Computed values

We ran DFT (PBEsol) on HgSbSe2 (space group R-3m) and found that its mean atomic volume is 25.4 Å3/atom.
We ran DFT (PBEsol) on AlGaP2O8 (space group C2) and found that its mean atomic volume is 14.7 Å3/atom.
We ran DFT (PBEsol) on Sr2AlTaO6 (strontium aluminum tantalate) (space group P4/mmm) (under biaxial strain of +0.75% in the (110) plane) and found that its mean atomic volume is 12.1 Å3/atom.
When ScInN2 (space group C2/m) is calculated with DFT (PBEsol), the mean atomic volume is 11.9 Å3/atom.
We ran DFT (PBEsol) on Fe3CoNi (space group Fmm2) and found that its mean atomic volume is 10.9 Å3/atom.
We ran MACE-MPA-0 (machine-learned potential) on hexagonal trirubidium antimonide (ε_[1-100] = -1.5%, uniaxial) and found that its mean atomic volume is 50.0 Å3/atom.
When Ni2PI (space group Cm) (under biaxial strain of +2.4% in the (001) plane) is calculated with PET-MAD-S 1.6 (machine-learned potential), the mean atomic volume is 18.1 Å3/atom.
When Zr3Sn (space group Fm-3m) (ε_[111] = +3%, uniaxial) is calculated with SevenNet-0 (machine-learned potential), the mean atomic volume is 22.5 Å3/atom. Measurements on unstrained Zr3Sn (Pm-3n) find a volume of 22.31 Å³/atom (diffraction).
We ran PET-OMAD-S+D3(BJ) (machine-learned potential) on In2AlB3N6 (space group P-6) and found that its mean atomic volume is 12.3 Å3/atom.
We ran PET-OMat-S (machine-learned potential) on RuNiSi4 (space group R-3m) (at 6 GPa) and found that its mean atomic volume is 13.8 Å3/atom.
We ran PBE+U on Li4V3GaO8 (space group C2/m) and found that its mean atomic volume is 9.4 Å3/atom.
We ran MACE-MPA-0 (machine-learned potential) on Pb2GaNbO6 (space group P4/mmm) and found that its mean atomic volume is 13.2 Å3/atom.
When Nb2O5 (niobia) (space group I4/mmm) is calculated with r2SCAN meta-GGA, the mean atomic volume is 18.8 Å3/atom. Experimentally, Nb2O5 (C2/c) has a volume of 11.91 Å³/atom (diffraction).
We ran DFT-LDA on calcite-type scandium orthoborate (under biaxial strain of +3.6% in the (0001) plane) and found that its mean atomic volume is 10.0 Å3/atom. Measurements on unstrained ScBO3 (R-3c) find a volume of 9.93 Å³/atom (diffraction).
We ran DFT (PBEsol) on W2MoSi6 (space group C222) (under biaxial strain of -2% in the (010) plane) and found that its mean atomic volume is 12.9 Å3/atom.
We ran DFT (PBEsol) on SnSi7C8 (space group Pm) and found that its mean atomic volume is 11.0 Å3/atom.
When SnPb2CGe2 (space group P3m1) is calculated with rev-vdW-DF2, the mean atomic volume is 25.5 Å3/atom.
We ran DFT (PBEsol) on RuCoNi (space group I4mm) and found that its mean atomic volume is 11.4 Å3/atom.
We ran MACE-MPA-0 (machine-learned potential) on CdTi4P4S (space group I4/mmm) and found that its mean atomic volume is 19.3 Å3/atom.
When Pb3HfSn2O9 (space group Cmmm) is calculated with SevenNet-0 (machine-learned potential), the mean atomic volume is 14.2 Å3/atom.
We ran MACE-MPA-0 (machine-learned potential) on TlYS2 (space group R-3m) and found that its mean atomic volume is 26.6 Å3/atom.
We ran DFT (PBEsol) on cubic perovskite potassium manganese trifluoride (ISPIN = 1) and found that its mean atomic volume is 12.2 Å3/atom. In experiments on KMnF3 (Pm-3m), the volume is 14.66 Å³/atom (190 K, diffraction).
When Sn8SSe5Te2 (space group Pm) is calculated with rev-vdW-DF2, the mean atomic volume is 28.5 Å3/atom.
When InGaAl4N6 (space group P3m1) (at 7.5 GPa) is calculated with DFT (PBEsol), the mean atomic volume is 11.0 Å3/atom.
When HfCoSi (space group F-43m) (at 16 GPa) is calculated with MACE-MPA-0 (machine-learned potential), the mean atomic volume is 14.8 Å3/atom.
We ran SevenNet-l3i5 (machine-learned potential) on MnSb (manganese monoantimonide) (space group P6_3/mmc) (relaxed from P63/mmc) and found that its mean atomic volume is 20.4 Å3/atom. Measurements on it find a volume of 21.26 Å³/atom (diffraction).
We ran PBE+D3(BJ) on In3GaSe2S2 (space group P3m1) (under biaxial strain of +1.5% in the (0001) plane) and found that its mean atomic volume is 27.0 Å3/atom.
When CuInCr2Se6 (space group R3) is calculated with DFT (PBEsol), the mean atomic volume is 19.9 Å3/atom.
When CrBr2 (chromium dibromide) (space group P-3m1) (at 3 GPa) is calculated with rVV10, the mean atomic volume is 23.6 Å3/atom.
When BaSrCoNiO5 (space group Pmmm) is calculated with DFT (PBE), the mean atomic volume is 13.0 Å3/atom.
When ZrSi2O6 (space group C2/c) is calculated with rigid-ion Morse (force field), the mean atomic volume is 12.6 Å3/atom.
When 3C-carborundum is calculated with DFT (PBEsol), the mean atomic volume is 10.4 Å3/atom. Experimentally, it has a volume of 10.35 Å³/atom (diffraction).